Calculated properties

Al2AsGaIn3P5 (P1) was studied in PET-OMAD-S (machine-learned potential), where its volume equals 23.1 Å³ per atom. Within MACE-MPA-0 (machine-learned potential), Cu2O (Pn-3m) is found to have a volume of 13.2 Å³ per atom. Measurements on it find a volume of 12.97 Å³/atom (diffraction). Within r²SCAN, AlCdGaS4 (C2) is found to have a volume of 22.7 Å³ per atom. NaGe2N3 (Cmc21) was studied in GGA-PBEsol, where its volume equals 12.2 Å³ per atom. A15 InNb3 was studied in vdW-DF-C09, where its volume equals 18.3 Å³ per atom. Measurements on InNb3 (Pm-3n) find a volume of 18.64 Å³/atom (diffraction). AgAuCuSn (F-43m) was studied in GGA-PBEsol, where its volume equals 17.1 Å³ per atom. zinc-blende Si0.5Ge0.5 was studied in GFN1-xTB (tight binding), where its volume equals 23.1 Å³ per atom. ordered LiIn0.5Ga0.5Se2 (Pm) was studied in MACE-MPA-0+D3(BJ) (machine-learned potential), where its volume equals 24.2 Å³ per atom. Within GGA-PBEsol, HfMoN2 (P-6m2) is found to have a volume of 10.5 Å³ per atom. Within r²SCAN, ordered Sn0.25Si1.25Ge0.5C (Pm) is found to have a volume of 15.0 Å³ per atom. Within PET-OMAD-S (machine-learned potential), CaCu4Pt (P-6m2) is found to have a volume of 15.1 Å³ per atom. Within GGA-PBE, C3GeSnZr3 (R3m) is found to have a volume of 17.9 Å³ per atom. Cd5S3Se2 (Cm) was studied in r²SCAN, where its volume equals 26.7 Å³ per atom. BCo (Pnma) was studied in GGA-PBEsol, where its volume equals 7.5 Å³ per atom. As measured, it has a volume of 7.86 Å³/atom (diffraction). Within PBE+U, LiInO2 (R-3m) is found to have a volume of 11.3 Å³ per atom. Within GGA-PBE, wurtzite CSi is found to have a volume of 10.5 Å³ per atom. When it is measured, the volume is 10.34 Å³/atom (diffraction).